We ran DFT-PBEsol on pseudocubic CdIn₂Se₄ and found that its computed energy band gap is 0.87 eV. In experiments on CdIn2Se4 (P-42m), the band gap is 1.55 eV (photocurrent spectral response in a photoelectrochemical cell).

When ordered Rb₀.₅Li₀.₅TaO₃ (P4/mmm) is calculated with DFT-PBEsol (remark: doubtful), the harmonic average of the effective mass of holes over crystal directions is 1.765 mₑ.

When LaPt₂GeSi (Pmm2) is calculated with DFT-PBEsol, the length of lattice vector a is 4.321 Å, the b is 4.324 Å, the c-axis lattice parameter is 9.910 Å, the density ρ is 11.30 g/cm3, the average nearest-neighbor distance ⟨dNN⟩ is 2.622 Å and the minimum first-shell distance around Si is 2.430 Å.

When Re₃Ga (Cmcm) is calculated with DFT-r2SCAN, the density ρ is 17.61 g/cm3, the average nearest-neighbor distance ⟨dNN⟩ is 2.619 Å, the length of lattice vector a is 2.813 Å, the b is 11.35 Å, the c-axis lattice parameter is 7.429 Å and the mean distance between the gallium site and the 6 closest atoms is 2.644 Å.